LAK predicts that orthorhombic MnFePd3Ni3 [Pmm2, #25] has a net moment of 1.30 μB per atom. r2SCAN meta-GGA gives ZrTl [P4/nmm] an energy of formation of 0.02 eV per atom. B3LYP gives cubic TiSiO4 [F-43m, #216] (at 5 GPa) a calculated band gap of 6.26 eV. GGA-PBEsol predicts that FePd2Pt [Pmmm] has a volume of 14.1 Å³ per atom. PET-OMAD-S (machine-learned potential) gives pyrite-type ZnSe2 [Pa-3] a volume of 20.2 Å³ per atom. GGA-PBE predicts that tetragonal Ag2CuAl [I-4m2, #119] has a volume of 15.6 Å³ per atom. MS2 predicts that GaAl2As3 [P3m1] (-0.8% uniaxial strain along [1-100]) (remark: doubtful) has a mean electron mass of 0.11 electron masses. GW (G₀W₀@PBE) gives ZrO2 [P42/nmc] (-1.5% uniaxial strain along [110]) a calculated smallest direct gap of 5.633 eV. Experimentally, ZrO2 (tetragonal, P42/nmc) has a smallest direct gap of 5.87 eV (film, nanostructure, 5 nm layers in Al2O3 nanolaminate, Al2O3 absorption subtracted, optical transmission and reflection). GGA-PBEsol gives rhombohedral Al2NP [R-3m, #166] (+0.75% uniaxial strain along [1-100]) a calculated band gap of 0.00 eV. GGA-PBE predicts that orthorhombic NdMn2BP [Cmcm, #63] has a volume of 14.4 Å³ per atom. MACE-MPA-0 (machine-learned potential) predicts that trigonal Nb2C [P-3m1, #164] (-0.5% biaxial strain in the (0001) plane) has a volume of 14.0 Å³ per atom. PBE+D3(BJ) predicts that tetragonal Li2ClF [P4/mmm, #123] (+1.5% uniaxial strain along [100]) has a volume of 12.7 Å³ per atom. HSE06 hybrid DFT gives monoclinic CuGaSiO4 [Cc, #9] (+1% biaxial strain in the (001) plane, other dimensions held) a calculated band gap of 1.81 eV. revPBE predicts that monoclinic RuPdGe2 [P21, #4] (remark: doubtful) has a density of states within about 0.2 eV of the Fermi level of 0.189 states/eV per atom. GFN1-xTB (tight binding) predicts that AlAs (-1% biaxial strain in the (001) plane) (remark: without LO-TO splitting) has a top optical phonon of 344 cm⁻¹. Experiment gives unstrained AlAs (zinc blende, F-43m) a highest zone-centre phonon of 363 cm⁻¹ (Raman). GGA-PBEsol gives rhombohedral InGaS3 [R32, #155] (+0.8% biaxial strain in the (0001) plane) a calculated smallest direct gap of 0.557 eV. In the lab, unstrained InGaS3 (P61) shows a band gap of 2.73 eV (imaging spectroscopic ellipsometry). PBEsol0 gives zinc blende ZnS [F-43m, #216] a calculated band gap of 3.77 eV. Experimentally, it has a band gap of 3.6 eV (sphalerite, at Γ). GGA-PBEsol predicts that orthorhombic Ga5P2As2Sb [Imm2, #44] has a mean electron mass of 0.05 electron masses. PW91 gives Au3In2Sn [C2/m] a density of states within about 0.2 eV of the Fermi level of 0.287 states/eV per atom. EAM (force field) predicts that orthorhombic Co2TiAg [Pmm2, #25] (remark: doubtful: it relaxed to a cell whose proportions differ from the given one's by over 8%) has a bulk modulus of 137 GPa. GGA-PBEsol predicts that rock salt LiI (at 4 GPa) (remark: without LO-TO splitting) has a top optical phonon of 233 cm⁻¹. In the lab, LiI (Fm-3m) shows a highest zone-centre phonon of 144 cm⁻¹ (film, far-infrared transmission). GGA-PBE gives trigonal SrSi2 [P-3m1, #164] a density of 3.370 g/cm³, a mean distance to the nearest neighbour of 2.679 Å, a lattice constant a of 3.986 Å, a lattice constant c of 5.148 Å and a mean distance from the Sr site to its 6 nearest neighbours of 3.169 Å. Measurements on SrSi2 (cubic, P4332) find a density of 3.35 g/cm³. Stillinger-Weber (force field) gives Zn5S3Se2 [I-4m2] a bulk modulus of 79 GPa. HSE06@PBE predicts that Li2HfMoO6 [R3] has a calculated band gap of 4.35 eV. GGA-PBEsol gives MgZn5O6 [P3m1] (+3% uniaxial strain along [1-100]) a calculated smallest direct gap of 0.880 eV. MACE-MPA-0+D3(BJ) (machine-learned potential) predicts that monoclinic In3GaN4 [Pm, #6] has an energy of formation of -0.16 eV per atom. GGA-PBEsol predicts that monoclinic HfZr5N6 [C2/m, #12] has an energy of formation of -1.98 eV per atom. PET-OMat-S+D3(BJ) (machine-learned potential) gives hexagonal Al2SeS [P-6m2, #187] a bulk modulus of 32 GPa. MACE-MPA-0 (machine-learned potential) predicts that tetragonal Ta3W3N4 [P4mm, #99] has a bulk modulus of 296 GPa. GGA-PBEsol predicts that tetragonal MgCdS2 [P4/mmm, #123] has a volume of 18.7 Å³ per atom. GFN1-xTB (tight binding) gives InN (+2% biaxial strain in the (0001) plane) a lowest optical phonon at the zone centre (negative if imaginary) of 67.37 cm⁻¹. SevenNet-0 (machine-learned potential) predicts that tetragonal CuInO2 [P4mm, #99] (at 1.5 GPa) (remark: doubtful) has a volume of 11.6 Å³ per atom. Experiment gives CuInO2 (R-3m) at ambient pressure a volume of 13.60 Å³/atom (diffraction).